Calculated properties

* orthorhombic Ca2Au3Ga in Pmm2, No. 25: HSE06 hybrid DFT formation energy -0.67 eV/atom
* tetragonal KN3 in P4/mmm, No. 123: r2SCAN meta-GGA volume 17.1 Å³/atom [experiment: KN3 (I4/mcm): volume 16.62 Å³/atom (diffraction)]
* cubic Hf3ZrCN3 in Pm-3m, No. 221: r2SCAN meta-GGA theoretical band gap 0.00 eV
* TaZrCrMo3 in R3m: r2SCAN+rVV10 volume 16.7 Å³/atom